Computed values

We ran HSE06 on trigonal In5Se5Br3 (P3m1) and found that its calculated lowest direct bandgap is 1.97 eV.
When orthorhombic TaNSe (Pmmn) is calculated with r²SCAN, the calculated lowest direct bandgap is 0.32 eV.
When FeOCl-type zirconium nitride iodide is calculated with r²SCAN (remark: or more), the maximum directional electron effective mass is 50 mₑ.
We ran r2SCAN+rVV10 on cubic Pb3InTe4 (Pm-3m) and found that its net magnetization is 0.0 μB/atom.
We ran PBEsol on LaMnH9 (P-6m2) and found that its ρ is 4.35 g cm⁻³ and its D(EF) is 0.15 per eV per atom.
We ran r2SCAN+rVV10 on monoclinic vanadia (P2_1/m) and found that its mean atomic volume is 13 Å³/atom. Experiment gives V2O5 (Pmmn) a volume of 12.65 Å³/atom (diffraction).
When tetragonal Mg2Pd5Hg2Cd (P4/mmm) is calculated with PBEsol, at 300 K with vibrations, the finite-temperature volume V at 300 K (DFT-PBEsol, vibrations included) is 16.51 Å³/atom.
When CsK2P11 (C2) is calculated with r2SCAN+rVV10, the ρ is 2.23 g cm⁻³ and the cohesive energy Ec is 3.33 eV atom⁻¹.
When RbPS2 (Imma) is calculated with HSE06+D3, the net magnetization is 0.0 μB/atom.
When HgTiO3 (R-3c) is calculated with r2SCAN+rVV10, the mean atomic volume is 11 Å³/atom.
When trigonal MgGa(CN2)N (P3m1) is calculated with HSE06, the calculated lowest direct bandgap is 3.81 eV.
We ran r2SCAN+rVV10 on monoclinic thorium dicarbide and found that its current spin polarization (I_maj − I_min)/(I_maj + I_min) is 0.0 %, its rms Fermi velocity is 7.84 10⁵ m/s, its lowest plasma frequency ωp along any direction is 3.76 eV, its ρλ product is 11.8 10⁻¹⁶ Ω m², its product of bulk resistivity and mean free path along the most favourable axis is 8.6 10⁻¹⁶ Ω m² and its (ρλ)_max (worst axis) is 27.1 10⁻¹⁶ Ω m².